WC run on monoclinic magnesium vanadium oxide Mg₂V₃O₈ (space group C2/m), (001) biaxial strain, ε_∥ = +3%, ε_⊥ = 0 finished: maximum local spin moment = 0.793 Bohr magnetons
DFT-PBEsol run on orthorhombic strontium copper cadmium fluoride SrCuCd₂F₈ (space group Cmmm) finished: maximum local spin moment = 0.726 Bohr magnetons
DFT-HSE06 run on monoclinic barium lanthanum iridium oxide Ba₂LaIrO₆ (space group C2/m) finished: maximum local spin moment = 1.293 Bohr magnetons
HSE12 run on Li2NiBr5 (space group Cm), +1.6% biaxial strain in the (010) plane, other dimensions held finished: maximum local spin moment = 1.159 Bohr magnetons
MS-B86bl run on rhombohedral vanadium selenide VSe₂ (space group R3m), pressure: 0.5 GPa finished: maximum local spin moment = 1.083 Bohr magnetons
MS1 run on NiIn2SnO6 (space group R3) finished: maximum local spin moment = 1.705 Bohr magnetons
LAK run on NiWO4 (space group P2/c), -2% biaxial strain in the (010) plane finished: maximum local spin moment = 1.685 Bohr magnetons; vs experimental value: NiWO4 (P2/c): ordered moment = 2.25 μB (for Ni, by neutron diffraction, on a single crystal)
r2SCAN+rVV10 run on hexagonal copper gallium iron oxide Cu₂GaFeO₄ (space group P-6m2), strained +2.25% in shear between [1-100] and [0001] finished: maximum local spin moment = 4.038 Bohr magnetons
HSE06+D3(BJ) run on HfPtVS6 (space group P-31c) finished: maximum local spin moment = 1.501 Bohr magnetons
HSE12s run on MgMoF6 (space group P-31c) finished: maximum local spin moment = 1.316 Bohr magnetons
HSE12 run on trigonal Pt₂V₂Se₅Te₃ (space group P3m1) finished: maximum local spin moment = 1.678 Bohr magnetons
HSE12 run on cubic RuLiCs₂C₆N₆ (space group Fm-3m) finished: maximum local spin moment = 0.792 Bohr magnetons
BEEF-vdW run on Cr3Sn (space group Pm-3n), on the lattice of Cr3Al finished: maximum local spin moment = 0.000 Bohr magnetons, Poisson's ratio (Hill) = 0.321, aggregate compressional wave velocity V_P = 7.411 km s⁻¹, isotropic aggregate V_S = 3.804 km s⁻¹, θ_D from the mean sound velocity = 552.0 K
DFT-HSE06 run on monoclinic cesium rubidium rhodium oxide Cs₃RbRhO₄ (space group Cm) finished: maximum local spin moment = 1.705 Bohr magnetons
DFT-r2SCAN run on tetragonal intermetallic Cr₂Co₃ (space group I4/mmm) (remark: doubtful) finished: maximum local spin moment = 1.628 Bohr magnetons
DFT-r2SCAN run on ScCoC (space group P42/mmc), spins ferromagnetic (remark: doubtful) finished: maximum local spin moment = 1.066 Bohr magnetons
MVS run on trigonal hafnium copper fluoride HfCuF₆ (space group P-3) finished: maximum local spin moment = 0.934 Bohr magnetons
HSE12s run on RaMnSO6 (space group P312), at 6 GPa finished: maximum local spin moment = 3.029 Bohr magnetons
BLYP run on rhombohedral NiBaSe₂O₈ (space group R-3) finished: maximum local spin moment = 1.597 Bohr magnetons
PBEsol+U run on rhombohedral barium nickel oxide Ba₃NiO₄ (space group R-3c) finished: maximum local spin moment = 1.450 Bohr magnetons
GAM run on Ni2SSe (space group P-4m2), on the lattice of Pt2SSe (remark: doubtful) finished: maximum local spin moment = 0.120 Bohr magnetons
DFT (LDA) run on monoclinic strontium chromium iron oxide Sr₄CrFeO₆ (space group C2/m), uniaxial strain ∥ [001]: -1.6% finished: maximum local spin moment = 3.280 Bohr magnetons
r2SCAN+D3(BJ) run on orthorhombic CuSiO₃ (space group Pmma), (001) biaxial strain, ε_∥ = -2.4%, ε_⊥ = 0 (remark: not the ground state) finished: maximum local spin moment = 0.693 Bohr magnetons, strain energy E_s = 10.88 meV atom⁻¹, mean in-plane stress σ_∥ (positive = tensile) = -6.288 GPa
vdW-DF2 run on hexagonal scandium zirconium manganese antimonide Sc₃Zr₃MnSb₂ (space group P-62m) (remark: doubtful: the result may owe much to the strain of another method's geometry) finished: maximum local spin moment = 0.027 Bohr magnetons
rSCAN run on orthorhombic silver iron tin sulfide Ag₂FeSnS₄ (space group Fmm2) finished: maximum local spin moment = 3.283 Bohr magnetons
LDA+U run on triclinic C₁₄H₂₀MnN₂O₁₀ (space group P-1) finished: maximum local spin moment = 4.228 Bohr magnetons
DFT-r2SCAN run on hexagonal barium manganese oxide BaMn₄O₇ (space group P6₃/m) (remark: not the ground state; doubtful) finished: maximum local spin moment = 3.945 Bohr magnetons
r2SCAN+rVV10 run on BaCr2O5 (space group Pmmn), +4.5% uniaxial strain along [001] (remark: doubtful: the result may have an error that comes from the set-up or the analysis) finished: maximum local spin moment = 1.593 Bohr magnetons
DFT-HSE06 run on hexagonal holmium cobalt boride HoCo₃B₂ (space group P6/mmm) finished: maximum local spin moment = 3.711 Bohr magnetons; vs experimental value: HoCo3B2 (phase not stated): ordered moment = 5.08 μB (for Ho, 4.5 K, neutron diffraction)
TASK run on SrCuBr4 (space group I4/mcm) finished: maximum local spin moment = 0.497 Bohr magnetons
TASK run on monoclinic silver manganese indium telluride AgMnInTe₃ (space group Cm), ++− spin pattern finished: maximum local spin moment = 4.395 Bohr magnetons
LDA+U run on orthorhombic hafnium titanium vanadium oxide Hf₂TiVO₈ (space group Pmm2) finished: maximum local spin moment = 1.003 Bohr magnetons